First-principles data

Task: estimate the DFT-PBEsol result for monoclinic Al4Nb (Cm).
Answer: density of states N(E) averaged over approximately EF ± 0.4 eV 0.444 states/eV per atom

Q: What does DFT-PBEsol give for orthorhombic La5OSi3 (Fmmm)?
A: The density of states N(E) averaged over approximately EF ± 0.4 eV is 0.832 states/eV per atom.

Task: estimate the DFT-PBEsol result for an In-on-Sc substitution (In_Sc) (site 1 of 2) in rhombohedral O6ScY3 (R-3) (1 in every 4 substituted).
Answer: substitution energy 5.24 eV

Q: What does optB88-vdW give for rhombohedral AlBa2Pd6Sb (R-3m) (remark: doubtful: it includes the strain energy of another functional's geometry)?
A: The ΔEf is -0.57 eV/atom.

Q: What does DFT-r2SCAN give for orthorhombic CoSe2?
A: The V/N is 17.0 Å^3/atom.
As measured, CoSe2 (Pa-3) has a volume of 16.76 Å³/atom (diffraction).

Task: estimate the DFT-PBEsol result for monoclinic Ag4Au3Mg2 (C2/m).
Answer: elastic-constant Debye temperature TD 239.6 K

Q: What does MS-B86bl give for hexagonal As2Ba3P (P-62m)?
A: The calculated maximum gap around the Fermi energy is 0.661 eV and the calculated E_LUMO − E_HOMO is 0.661 eV.

Q: What does PET-OMat-S (machine-learned potential) give for tetragonal Cu12NbTi2 (I4/m)?
A: The V/N is 12.8 Å^3/atom.